Computed values

DFT-PBEsol run on tetragonal SrAl2HfO6 (P4/mmm, No. 123), constrained to the BaAl2HfO6 lattice (remark: doubtful) finished: hole mass (harmonic mean over directions) = 0.845 m_e
PBE+U run on monoclinic Co3InAlO6 (Cm, No. 8) finished: net moment = 0.00 μB/atom
DFT-PBEsol run on anatase-type tin dioxide, (100) in-plane biaxial strain of -4.5%, no out-of-plane cell relaxation (remark: without LO-TO splitting) finished: top optical phonon = 887 cm-1; vs experiment: unstrained SnO2 (rutile, P42/mnm): highest zone-centre phonon 779.2 cm⁻¹ (powder, Raman)
MACE-MPA-0+D3(BJ) (machine-learned potential) run on trigonal ZrSnSe4 (P-3m1, No. 164), (0001) in-plane biaxial strain of +2.4%, no out-of-plane cell relaxation finished: energy relative to the unstrained cell = 10.53 meV/atom, mean in-plane stress, positive in tension = 2.645 GPa